Calculated properties

| Compound | Symmetry | measured | Theory | Theoretical VBM–CBM gap [eV] |
|---|---|---|---|---|
| skippenite (Bi2TeSe2) | R-3m | Bi2TeSe2 (alloy, R-3m): band gap = 0.25 eV (ARPES at 10-80 K) | HSE06 with spin-orbit coupling | 0.19 |